Calculated properties

- Ba2YNbO6 (barium yttrium niobium oxide) (space group Fm-3m, no. 225): PBE volume per atom 15.4 A^3/atom; vs experiment: volume = 14.99 Å³/atom (diffraction)
- Li2SbNbO6 (space group R3, no. 146): PBE E_form -2.08 eV/atom
- ordered GeZr0.5Ti0.5O3 (space group I4mm, no. 107): HSE06 theoretical energy band gap 2.48 eV
- Mg3GeO4 (space group Cm, no. 8): rev-vdW-DF2 lowest q = 0 optical phonon frequency ν_opt (minus sign if imaginary) -149.0 1/cm